First-principles data

At the r2SCAN+rVV10 level, rhombohedral InGe6Te8 [R-3] shows a shear modulus of 9 GPa and a Young's modulus (Y) of 25 GPa.
At the r2SCAN+rVV10 level, tetragonal In2SbP [I-42d] shows a density of 5.35 g/cc, a signed distance to the hull of all other phases (positive above) of 22 meV/atom and a cohesion energy of 3.16 eV atom⁻¹.
According to the study of adsorption in HSE06 (starting from r2SCAN's structures), the (11-21) surface of C40 TaSi2 [P6422] has an E_ads(H) from HSE06 of -0.315 eV.
According to DFT (r2SCAN), a (301)-oriented tetragonal Rh4Pt5 surface [I4/mmm] has an adsorption energy of OH calculated with the r²SCAN functional of 0.18 eV, an adsorption energy of OOH calculated with the r²SCAN functional of 3.26 eV and a ΔEad(OH) − ΔEad(OOH) from DFT with r²SCAN of -3.088 eV.
As measured, NaCl (Fm-3m) has a band gap of 9.0 eV (approximate, optical absorption). At the hybrid DFT (HSE06) level, NaCl [F-43m] shows a calculated Eg^dir of 6.25 eV.
According to r2SCAN+rVV10, cubic HgGa2O4 [Fd-3m] has a formation energy from the elements of -1.62 eV atom⁻¹.
At the DFT (r2SCAN) level, tetragonal Y10Sn4C3 [I4/mmm] shows a density of 5.58 g/cc, a signed distance to the hull of all other phases (positive above) of 0 meV/atom, a cohesion energy of 5.34 eV atom⁻¹ and a DOS(EF) of 0.37 per eV per atom.
At the DFT (r2SCAN) level, SrGe2O5 [Cmce] shows a r2SCAN-calculated ε_inf of 3.62.
At the r2SCAN+rVV10 level, tetragonal Sc4Mg3 [I4/mmm] shows a ⟨γ⟩_Wulff of 1.23 J/m², a fractional area of the dominant set of symmetry-equivalent faces on the Wulff polyhedron of 27 %, a flatness of the Wulff construction of 1.058, an elongation of the equilibrium crystal shape of 1, a particle sphericity from the Wulff construction of 0.95 and an E_form (5 nm NP) of 0.202 eV atom⁻¹.
According to DFT (r2SCAN), cubic Au3HfTe4 [P-43m] has a magnetic moment per atom of 0.00 μB per atom.
At the HSEsol level, monoclinic InAl31Si16Te16 [P2] shows a calculated SOC-corrected band gap of 1.36 eV, a density of 3.43 g/cc and a signed distance to the hull of all other phases (positive above) of 44 meV/atom.
In experiments on Li2ZrO3 (C2/c), the smallest direct gap is 5.5 eV (powder, UV-vis diffuse reflectance). According to hybrid DFT (HSE06), monoclinic lithium metazirconate has a calculated Eg^dir of 5.51 eV.